Simulation summary

MgZnGe2O6 (space group Pmc21) by DFT-PBE => CBM effective mass 0.27 mₑ
In3Cu5O4 (space group Cm), under an applied pressure of 3 GPa by DFT-PBE (remark: doubtful) => density of states within about 0.4 eV of the Fermi energy 0.191 states/eV per atom
PdFe2 (space group C2/m) by PET-OMat-S (machine-learned potential) (remark: not the ground state; doubtful: it relaxed to a cell whose proportions differ from the given one's by over 8%) => Debye temperature Θ_D from the average sound velocity 213.4 K
W2MoN3 (space group P3m1) by PET-MAD-S 1.6 (machine-learned potential) => bulk modulus B_0 252 GPa
PtCuSn2 (space group P-3m1), -0.8% biaxial strain in the (0001) plane by DFT-PBEsol => lattice strain perpendicular to the (0001) planes 0.753 %
rhombohedral BiFeO3 (space group R3c) by DFT-r2SCAN (remark: not the ground state) => volume per atom 12.6 Å³/atom; vs expt.: volume 12.48 Å³/atom (diffraction)
AlB3N4 (space group P-43m), +1.5% uniaxial strain along [111] by DFT-PBE => theoretical energy band gap 3.54 eV
B1 NaF, +1% (111) biaxial strain by DFT-PBE => E_strained − E_unstrained 0.442 meV per atom, average in-plane normal stress (+ tensile, − compressive) 0.875 GPa
LiAg3O2 (space group Ibam) by DFT-PBEsol => CBM effective mass 1.69 mₑ
Sr2ScNbO6 (space group P4/mmm) by DFT-PBE => volume per atom 13.7 Å³/atom
Pb2SeTe (space group Pm) by DFT-PBE => volume per atom 32.9 Å³/atom
GeBi2S2Te2, sheet, uniaxial ΔL/L_0 = +0.8% along the in-plane direction orthogonal to a shortest lattice vector by PET-OMat-S (machine-learned potential) (remark: without LO-TO splitting) => highest phonon wavenumber at q = 0 (without LO–TO splitting) 222 cm-1
β-SbO2 (space group C2/c), -0.8% uniaxial strain along [001] by PBEsol+D3(BJ) => E_strained − E_unstrained 0.382 meV per atom, uniaxial normal stress (compression negative) -1.221 GPa
BaMn3O4 (space group R-3c) by PBE+U => lattice parameter along the a axis 8.677 Å, unit-cell edge length c 10.99 Å
ordered MgSn0.5Ge0.5O3 (space group R3) by HSE06@PBE => theoretical smallest direct gap 5.269 eV
LiFe2ZnAs2 (space group Pmma), +1% biaxial strain in the (001) plane by DFT-PBEsol => volume per atom 14.1 Å³/atom